DFT results

compound  symmetry  system  method  remark  result  experimental value
Zr4SiO10  R-3m  -  SevenNet-l3i5 (machine-learned potential)  -  lowest optical phonon at the zone centre (negative if imaginary) -425.6 cm⁻¹  -
CuAu-ordered CuInS2  P-4m2  -1% uniaxial strain along [100]  r²SCAN  -  energy relative to the unstrained cell 0.550 meV/atom; uniaxial stress, positive in tension -0.834 GPa  -
cubic lead hafnium oxide  Pm-3m  started as Pm-3m  GGA-PBE  -  computed smallest direct gap 2.449 eV  PbHfO3 (perovskite, Pbam): band gap = 3.4 eV (optical measurement)
Si5C3Ge2  Imm2  -  vdW-DF-cx  -  computed band gap 0.00 eV  -
cassiterite (tin(IV) oxide)  -  +3% biaxial strain in the (001) plane  rigid-ion Morse (force field)  -  lowest optical phonon at the zone centre (negative if imaginary) 165.1 cm⁻¹  -
Sc4YN5  C2/m  -  DFT-LDA  -  volume 11.5 Å³/atom  -
In4AlGaSe3S3  Cm  +2% biaxial strain in the (001) plane  SevenNet-l3i5+D3(BJ) (machine-learned potential)  -  volume 23.0 Å³/atom  -
HfS2 (hafnium(IV) sulfide)  I41/amd  -  HSE06@PBE  -  computed band gap 1.58 eV  HfS2 (P-3m1): band gap = 2.06 eV (20 K, transmittance and thermoreflectance)
ordered In0.5Ga0.5N  P-4m2  -  PET-OMAD-S+D3(BJ) (machine-learned potential)  without LO-TO splitting  top optical phonon 623 cm-1  -
WS2 (tungsten(IV) sulfide)  P63/mmc  +3% biaxial strain in the (0001) plane  DFT-LDA  -  volume 17.9 Å³/atom  unstrained WS2 (P63/mmc): volume = 17.68 Å³/atom (diffraction)
Rb2BiNbO6  Fm-3m  -  GGA-PBEsol  -  volume 14.0 Å³/atom  -
Ta2Ir  I4/mcm  -  GGA-PBE  -  elastic constant C33 417.6 GPa; elastic constant C44 80.47 GPa; Poisson's ratio (Hill average) 0.356; longitudinal speed of sound in a polycrystal 4.459 km/s; transverse speed of sound in a polycrystal 2.105 km/s; elastic Debye temperature 271.1 K  -
ordered Zn0.5Hg0.5Se0.5Te0.5  R3m  -  DFT-LDA  -  volume 27.2 Å³/atom  -
ordered In0.25Al0.75P  Pm  at 0.5 GPa  GGA-PBEsol  -  computed smallest direct gap 1.651 eV  -
NbSi3C4  P3m1  -  GFN1-xTB (tight binding)  -  volume 11.9 Å³/atom  -
Pt3S2Se4  P-3m1  +1.5% uniaxial strain along [11-20], other dimensions held  PBE+D3(BJ)  -  energy relative to the unstrained cell 2.607 meV/atom; uniaxial stress, positive in tension 2.926 GPa  -